Compound & Symmetry & Theory & Bulk modulus B0 [GPa] & experiment \\
\hline
Li₆Mg₆In₆Te₁₇Se & P1, triclinic & DFT (r2SCAN) & 29 & - \\
C15 ZrMo₂ & - & DFT (r2SCAN) & 196 & bulk modulus = 200.4 GPa (longitudinal and transverse sound velocities) \\